{"formula": "Ta2Ru3Al", "sg": "No. 123", "case": "(110) surface plane, 8.8 Å thick film", "xc": "r²SCAN+rVV10", "calculated bandgap [eV]": 0.00}
{"formula": "Ti2TaW2Mo4", "sg": "No. 12", "xc": "PBEsol", "lowest ω_opt(Γ) (< 0 if imaginary) [cm-1]": 124.4}
{"formula": "Ru4FeIr4", "sg": "I4/mmm", "case": "(100) surface, 8.0 Å film", "xc": "PBEsol+DMFT", "max. long-lived d moment (PM state) [μB]": 1.986, "largest unscreened (instantaneous) d-shell local moment [μB]": 2.498}
{"formula": "Rb2CaH4", "sg": "I4/mmm", "measured": "volume = 21.43 Å³/atom (diffraction)", "xc": "PBEsol", "average volume per atom [Å3/atom]": 20.5}
{"formula": "orthorhombic PbCl2", "measured": "band gap = 4.86 eV (orthorhombic, 5 K, from n=1 and n=2 excitons, assumed hydrogenic, exciton series)", "xc": "HSEsol", "calculated bandgap [eV]": 3.83}
{"formula": "Ti6Si2C", "sg": "No. 189", "xc": "MS-PBEl", "average volume per atom [Å3/atom]": 14.2}
{"formula": "ScTaRuFe", "sg": "No. 216", "xc": "PET-OMat-S (machine-learned potential)", "Hill-averaged shear modulus G_H [GPa]": 91.15, "aggregate Young's modulus Y (VRH) [GPa]": 234.3, "elastic stiffness c11 [GPa]": 342.2, "elastic stiffness c12 [GPa]": 102.0, "elastic stiffness c44 [GPa]": 75.70, "Poisson's ratio (Hill)": 0.285}
{"formula": "ordered In0.5Al0.5P0.25Sb0.75", "sg": "No. 115", "case": "substitutional As on the P site (As_P), substituted fraction x = 1/4", "xc": "MGGAC", "calculated largest eigenvalue gap in the neighborhood of the Fermi level [eV]": 1.418, "calculated HOMO-LUMO energy gap ΔE_HL [eV]": 1.418}